| formula | symmetry | case | measured | functional | remark | result |
|---|---|---|---|---|---|---|
| La₂VTe₅ | P1̄ | - | - | r2SCAN+rVV10 | - | magnetic moment 0.0 μB per atom |
| WBi₃ | P2/m | - | - | r2SCAN+rVV10 | - | formation energy 0.1 eV per atom |
| CaLa₂ZrSe₆ | P2₁/c | - | - | r²SCAN | - | formation energy -2.1 eV per atom |
| CoScO₃ perovskite | - | - | - | derived from r2SCAN and from the RPA on formation and cohesion (on r2SCAN's orbitals) | - | disagreement between the RPA's formation energy and the functional's 0.05 eV per atom |
| Sc₂MnFeRu₂ | Ama2 | - | - | r²SCAN | - | magnetic moment 0.0 μB per atom |
| ScNi₄Si₃ | Pmmn | - | - | r²SCAN | - | density 6.12 g/cm³; energy above competing phases 5 meV/atom; cohesive energy 5.29 eV/atom; states at Fermi level 0.30 per eV per atom |
| CaMnBeP₂ | P2₁/m | - | - | r²SCAN | - | calculated band gap 0.5 eV |
| VCr3Ni3 | Amm2 | - | - | r²SCAN | - | formation energy 0.0 eV per atom |
| Al₂Ge | P4̄m2 | - | - | r²SCAN | - | formation energy 0.2 eV per atom |
| antiperovskite Sr₃SnO | Pm3̄m | - | - | r2SCAN+rVV10 | - | formation energy -1.7 eV per atom |
| CoSbF₆ | P1̄ | - | - | r2SCAN+U+rVV10 | - | largest atomic moment 2.65 μB; magnetisation 0.00 T; lead of parallel spins over the best other order -17 meV per magnetic atom |
| ScRu₂Ge | Fm3̄m | - | - | r²SCAN | - | magnetic moment 0.0 μB per atom |
| Ta₂MoN₅ | P321 | - | - | r²SCAN | the magnetic order is undecided | largest atomic moment 0.12 μB; magnetisation 0.05 T; size of the spin polarisation at Fermi level 1 % |
| Ta9B19N25 | P3 | - | - | r²SCAN | - | magnetic moment 0.0 μB per atom |
| MgSnSe | Imm2 | - | - | r2SCAN+rVV10 | - | density 4.25 g/cm³; energy above competing phases 67 meV/atom; cohesive energy 3.58 eV/atom; states at Fermi level 0.05 per eV per atom |
| Co3NiPt5 | Cmcm | (010) surface | - | r²SCAN | - | surface energy 1.7 J/m² |
| Sc₄MoN₄ | P4/nmm | - | - | r²SCAN | - | density 5.14 g/cm³; energy above competing phases 41 meV/atom; cohesive energy 6.44 eV/atom; states at Fermi level 0.19 per eV per atom |
| MgCd₂Ge₃P₆ | I4̄2d | - | - | HSE | - | magnetic moment 0.0 μB per atom |
| Cr₆Se₂S₇ | Cc | - | - | r2SCAN+rVV10 | - | formation energy -1.0 eV per atom |
| Sr₂SnWO₆ | P3̄ | - | - | r²SCAN | - | volume 15 Å³ per atom |
| tin tungstate (SnWO₄) | Pnna | - | SnWO4 (phase not stated): formation enthalpy -1163 kJ/mol, or -2.009 eV/atom (298 K) | r2SCAN+rVV10 | - | formation energy -2.1 eV per atom |
| La2SiN2S2 | C2221 | - | - | r2SCAN+rVV10 | - | density 4.86 g/cm³; energy above competing phases 178 meV/atom; cohesive energy 6.03 eV/atom; states at Fermi level 0.19 per eV per atom |
| La₅Cu₄AgAl₁₅ | I4 | ISPIN = 1 | - | r²SCAN | - | volume 20 Å³ per atom |
| GaTi₂SbO₈ | P2/m | - | - | r2SCANh | - | calculated least direct gap 3.35 eV; calculated band gap with spin-orbit coupling 3.35 eV; density 5.43 g/cm³; energy above competing phases 14 meV/atom |
| ordered Rb₀.₅Li₀.₅NO₃(1 1 0) | I4̄2d | - | - | r²SCAN | - | surface energy 0.2 J/m² |
| Ag₂CuSbO₄ | P2/c | - | - | r2SCAN+rVV10 | - | density 7.22 g/cm³; energy above competing phases 85 meV/atom; cohesive energy 3.95 eV/atom |
| iridium oxide (IrO₂) | Pnma | - | IrO2 (P42/mnm): volume 10.68 Å³/atom (diffraction) | r²SCAN | - | volume 12 Å³ per atom |
| Cu4FeGa3Rh2O11 | P3m1 | - | - | r2SCAN+U | - | formation energy -1.4 eV per atom |
| Sr₃AuPO₂ | P3m1 | - | - | PET-OMat, harmonic, on a structure that the potential relaxed and DFT didn't | - | lowest optical phonon at Γ (negative if imaginary) by a learned potential 8 cm⁻¹; highest phonon at Γ without the LO shift by a learned potential 415 cm⁻¹; lowest phonon among the waves that double the cell (negative if imaginary) by a learned potential 4 cm⁻¹; most imaginary phonon (negative, or 0 if there is none) by a learned potential 0 cm⁻¹; top of the phonon spectrum by a learned potential 415 cm⁻¹; mean phonon frequency by a learned potential 180 cm⁻¹ |
| SrNbAs₂ | R3̄m | - | - | a learned potential, on a structure that the potential relaxed and DFT didn't | - | volume by a learned potential, on a structure that it relaxed and DFT didn't 22.44 Å³ per atom; formation energy by a learned potential, on a structure that it relaxed and DFT didn't -0.864 eV per atom; energy above rivals by a learned potential, on a structure that it relaxed and DFT didn't 167 meV per atom |
| GeB2Se5 | Cmcm | - | - | r2SCAN+rVV10 | - | density 4.00 g/cm³; energy above competing phases 94 meV/atom; cohesive energy 3.91 eV/atom |
| LiMg₂Fe₃O₄(BO₃)₂ | Pbam | - | - | r2SCAN+U | - | calculated least direct gap 2.34 eV |